DFT results

With vdW-DF3-opt2, Reuss's bound, as under hydrostatic pressure, we obtain for delafossite palladium cobaltate (R-3m, no. 166) a bulk modulus of 211 GPa. Measurements on it find a bulk modulus of 224 GPa (delafossite, 3rd-order Birch-Murnaghan fit, high-pressure XRD).
With DFT (PBEsol), we obtain for Rh (Fm-3m) a bulk modulus of 297 GPa. As measured, it has a bulk modulus of 270.4 GPa (300 K).
With PET-OMAD, Reuss's bound at 300 K, on a structure that the potential relaxed and DFT didn't, we obtain for hcp Hf (P63/mmc) a bulk modulus of 93 GPa. Measurements on it find a bulk modulus of 109 GPa (hcp, polycrystal, 298 K).
Calculations on C15 Laves phase TaV2 with DFT (PBEsol) yield a bulk modulus of 212 GPa. In the lab, it shows a bulk modulus of 194 GPa (resonant ultrasound spectroscopy).
With revPBE, we obtain for skutterudite cobalt triarsenide a bulk modulus of 108 GPa. In experiments on it, the bulk modulus is 101 GPa (skutterudite).
With optB86b-vdW, we obtain for cubic spinel zinc gallate a bulk modulus of 178 GPa. Experimentally, it has a bulk modulus of 233 GPa (spinel).
With DFT (r2SCAN), we obtain for V2GeC (P63/mmc) a bulk modulus of 196 GPa. Measurements on V2GeC (P63/mmc) find a bulk modulus of 165 GPa (MAX phase).
With DFT (PBE), we obtain for chromium gallium carbide (P63/mmc, no. 194) a bulk modulus of 168 GPa. Experiment gives it a bulk modulus of 188 GPa (powder, synchrotron XRD in a diamond anvil cell to 50 GPa).
Calculations on barium sulfate (Pnma, no. 62) with DFT (PBEsol) yield a bulk modulus of 58 GPa. When BaSO4 (Pnma) is measured, the bulk modulus is 53 GPa (barite, isotropic polycrystalline average).
Calculations on neodymium hexaboride (Pm-3m, no. 221) with DFT-LDA yield a bulk modulus of 190 GPa. Experiment gives it a bulk modulus of 205 GPa (single crystal, 200 K, ultrasonic).
With BEEF-vdW, we obtain for lanthanum hexaboride (Pm-3m, no. 221) a bulk modulus of 173 GPa. Experiment gives LaB6 (Pm-3m) a bulk modulus of 164 GPa (CaB6 type).
With PBEsol, Reuss's bound at 300 K, on the crystal relaxed again in that, we obtain for NaCl-type ytterbium telluride a bulk modulus of 43 GPa. In experiments on it, the bulk modulus is 46 GPa.
Calculations on magnesite (MgCO3) (R-3c) with HSE06+D3 yield a bulk modulus of 119 GPa. As measured, MgCO3 (R-3c) has a bulk modulus of 103 GPa (magnesite, powder, K0' = 4, high-pressure X-ray diffraction).
Calculations on niobium tin carbide MAX phase with DFT (PBE) yield a bulk modulus of 162 GPa. In experiments on it, the bulk modulus is 180 GPa (211 MAX phase, hexagonal, powder, 300 K, high-pressure synchrotron XRD in DAC).
With r²SCAN+D3, we obtain for phenacite (beryllium silicate) a bulk modulus of 194 GPa. Measurements on it find a bulk modulus of 201 GPa (phenakite, single crystal, isothermal, single-crystal XRD compression).
Calculations on NaVSi2O6 pyroxene with LAK yield a bulk modulus of 129 GPa. In the lab, NaVSi2O6 (C2/c) shows a bulk modulus of 114.7 GPa (single crystal, single-crystal XRD in diamond-anvil cell to 11 GPa).